PBEsol predicts that CaAu2Si in R-3m has a ρ_0λ averaged over transport directions of 11.47 10⁻¹⁶ Ω m², a product of resistivity and electron mean free path in the ab plane of 8.416 10⁻¹⁶ Ω m², a ρλ figure of merit for c-axis transport of 41.80 10⁻¹⁶ Ω m², a polycrystalline Poisson's ratio ν (Hill average) of 0.325, a polycrystalline longitudinal elastic wave velocity v_l of 3.473 km/s and a transverse sound velocity v_t of the polycrystalline aggregate of 1.767 km/s.

LAK gives Au1 In1 in P6₃/mmc a V/N of 24.7 Å^3/atom.

r2SCAN predicts that Au1 Mg1 Pt1 Sc1 in P4mm has a density of states within about 0.2 eV of the Fermi energy of 0.423 states/eV per atom, an average electron speed at the Fermi level of 7.293 10⁵ m/s, a direction-averaged Drude plasma frequency of 6.616 eV, a ħω_p,ab of 6.428 eV, an unscreened plasma frequency along c of 6.976 eV and a ρ_0λ averaged over transport directions of 9.632 10⁻¹⁶ Ω m².

PET-OMat-S (machine-learned potential) gives BiGaWO6 in P312 a lowest zone-centre optic mode frequency (negative when imaginary) of 57.88 cm^-1.

PET-OMat-S (machine-learned potential) gives Ge2 La2 Ta1 Zr1 in Immm a G_Hill of 21.41 GPa, a VRH Young's modulus of 57.16 GPa, a polycrystalline Poisson's ratio ν (Hill average) of 0.335, a polycrystalline longitudinal elastic wave velocity v_l of 3.329 km/s, a transverse sound velocity v_t of the polycrystalline aggregate of 1.657 km/s and a Θ_D (elastic) of 190.1 K.

PBEsol predicts that Al2 P2 Sr1 in P6₃/mmc (remark: doubtful: the gap is so narrow that the bands may be crossed or inverted) has a calculated min. direct gap of 1.354 eV.

HSE06 predicts that Se1 Te3 Zn4 in R3m has a V/N of 27.5 Å^3/atom.

r²SCAN+D3(BJ) predicts that H3 Li1 Na1 Rb1 in Imm2 has a static dielectric constant κ of 16.4.

LDA predicts that AuPd5As in P4/mmm has a density of states within about 0.2 eV of the Fermi energy of 0.462 states/eV per atom.

LDA predicts that Cd5 Hg1 Se4 Te2 in P3m1 (+4.5% axial strain in the [112̄0] direction) has a V/N of 29.5 Å^3/atom.

r2SCAN predicts that kesterite copper zinc tin selenide (shear strain of +3% between the [110] and [001] directions) (remark: without LO-TO splitting) has a top zone-centre optical mode of 226 cm^-1. In experiments on unstrained Cu2ZnSnSe4 (I-4), the highest zone-centre phonon is 236 cm⁻¹ (powder, Raman).

PET-MAD-S 1.6 (machine-learned potential) gives Br3 Cl1 K1 Pd1 Rb1 in Pm a heat of formation of -1.51 eV per atom.

LDA predicts that O2 Pt3 S4 in R3 (remark: doubtful: it relaxed to a cell whose proportions differ from the given one's by over 8%) has a V/N of 14.6 Å^3/atom.

PET-MAD-S 1.6 (machine-learned potential) predicts that Au1 In4 Pt1 Sc6 in I4/mmm (remark: without LO-TO splitting) has a top zone-centre optical mode of 232 cm^-1.

PBEsol gives PtGeSi in Imm2 a heat of formation of -0.11 eV per atom.

rVV10 predicts that Au2 Sn1 Te3 in Cmc2₁ (remark: doubtful: the cells may differ in a second way, such as a distortion that only some of them made, so their differences needn't come from the stated change) has a V/N of 34.3 Å^3/atom.